DFT results

We ran PBEsol on KTaO3 (space group Pm-3m) (+3.6% shear strain between [001] and [110]) and found that its mean high-frequency relative permittivity is 5.468 and its isotropically averaged refractive index n(λ → ∞) is 2.338. When unstrained KTaO3 (Pm-3m) is measured, the electronic permittivity is 4.592. When unstrained KTaO3 (cubic perovskite, Pm-3m) is measured, the refractive index is 2.24 (single crystal, paraelectric phase).
We ran MS1 on Nb2 Ni1 Ru1 Sn2 (space group I-42d) and found that its theoretical VBM–CBM gap is 0.31 eV.
We ran HSE06 on Ge1 Ir1 Nb1 (space group P-6m2) and found that its C13 is 105.5 GPa, its C33 is 453.9 GPa, its C44 is 99.21 GPa, its ν (Hill average) is 0.310, its longitudinal sound velocity v_l (polycrystalline) is 5.529 km/s and its transverse sound velocity v_t of the polycrystalline aggregate is 2.899 km/s.
We ran r2SCAN on Ba1 F5 Y1 (space group P4/mmm) (-1.5% biaxial strain in the (001) plane) and found that its total energy per atom referenced to zero strain is 4.172 meV/atom and its mean in-plane stress σ_∥ (positive = tensile) is -3.244 GPa.
We ran AK13 on Li1 O1 Rb1 (space group P4/nmm) (remark: doubtful) and found that its directionally averaged hole effective mass (harmonic mean) is 2.688 mₑ.
We ran r2SCAN on Ag2 As2 Ba1 Ca1 (space group C2/m) and found that its cell length a is 7.879 Å, its unit cell dimension b is 4.550 Å, its lattice parameter c is 8.323 Å, its density ρ is 6.044 g cm⁻³, its average nearest-neighbor distance is 2.856 Å and its average distance from As to its 3 nearest neighbors is 2.632 Å.
When RhCu5 (space group Cmmm) (+1.8% shear strain between [100] and [001]) is calculated with r2SCAN (remark: without LO-TO splitting), the highest optical phonon frequency at Γ is 258 cm^-1.
We ran PBE0 on Ag1 Cu1 O6 V2 (space group R3) (remark: doubtful: it relaxed to a cell whose proportions differ from the given one's by over 8%) and found that its theoretical VBM–CBM gap is 2.96 eV.
When HfNb3CN3 (space group P3m1) is calculated with r2SCAN+SOC, the ΔE_f is -1.27 eV per atom.
We ran r2SCAN on Al2 B1 O1 Sc6 (space group Fm-3m) and found that its density ρ is 3.194 g cm⁻³, its average nearest-neighbor distance is 2.426 Å, its cell length a is 9.000 Å and its mean B-site bond distance (CN = 6) is 2.267 Å.
When Co2 Ga3 Ti3 (space group P-62m) is calculated with r2SCAN, the theoretical VBM–CBM gap is 0.00 eV.
We ran SCAN on Na1 Te2 Tl1 (space group P-6m2) and found that its V/N is 35.4 A^3/atom.
We ran r2SCAN on Cd1 Na1 O4 P1 (space group I-4) (+3% biaxial strain in the (100) plane) (remark: without LO-TO splitting) and found that its highest optical phonon frequency at Γ is 1012 cm^-1.
We ran Stillinger-Weber (force field) on Cd1 Hg1 Te8 Zn6 (space group P3m1) and found that its Hill-averaged shear modulus G_H is 19.62 GPa, its Hill Young's modulus E_H is 52.05 GPa, its C11 is 81.18 GPa, its C12 is 38.41 GPa, its C13 is 33.55 GPa and its C33 is 76.05 GPa.
When MgSiPBi (space group I212121) is calculated with r2SCAN, the lowest Γ-point phonon frequency excluding acoustic modes (imaginary reported as negative) is 69.50 cm^-1.
When chalcopyrite ZnSnP2 (space group I-42d) (+3% uniaxial strain along [110]) is calculated with HISS+SOC, the theoretical VBM–CBM gap is 1.89 eV. In the lab, ZnSnP2 (chalcopyrite, I-42d) shows a band gap of 1.45 eV (300 K, direct, undoped).
When C1 Hf2 Te1 (space group R-3m) is calculated with PBEsol, the lowest Γ-point phonon frequency excluding acoustic modes (imaginary reported as negative) is 111.4 cm^-1, the phonon resistivity ρ_ph perpendicular to c at T = 300 K is 21.96 μΩ cm, the 300 K lattice-scattering resistivity along c is 86.18 μΩ cm, the λ is 0.266 and the electron mean free path λ (300 K) is 8.663 nm.
We ran LDA on Cr1 Mo2 Os6 Si3 (space group Immm) and found that its electronic density of states near the Fermi level (within about 0.4 eV) is 0.898 states/eV per atom.
We ran PET-OMAD-S (machine-learned potential) on Ge1 Mg4 P8 Sn3 (space group P1) and found that its V/N is 24.1 A^3/atom.
We ran r2SCAN+D3(BJ) on Hf1 S3 Se7 Ti4 (space group P3m1) and found that its density ρ is 5.207 g cm⁻³, its average nearest-neighbor distance is 2.520 Å, its cell length a is 3.545 Å, its lattice parameter c is 29.86 Å and its mean Ti-site bond distance (CN = 6) is 2.511 Å.
We ran PBEsol on Sn (space group I4/mmm) and found that its V/N is 36.8 A^3/atom. Experimentally, Sn (I41/amd) has a volume of 27.06 Å³/atom (298 K, diffraction).
We ran HSE06 on orthorhombic LaTaO4 (+1.5% biaxial strain in the (100) plane) and found that its theoretical lowest direct bandgap is 5.352 eV, its total energy per atom referenced to zero strain is 4.129 meV/atom and its mean in-plane stress σ_∥ (positive = tensile) is 3.153 GPa.
We ran r2SCAN+rVV10 on Al1 In3 Mg2 O8 (space group R-3m) and found that its ΔE_f is -2.41 eV per atom.
We ran HSE06 on F6 In1 Th1 Tl1 (space group P-6) (-1.5% biaxial strain in the (0001) plane) and found that its theoretical VBM–CBM gap is 3.40 eV.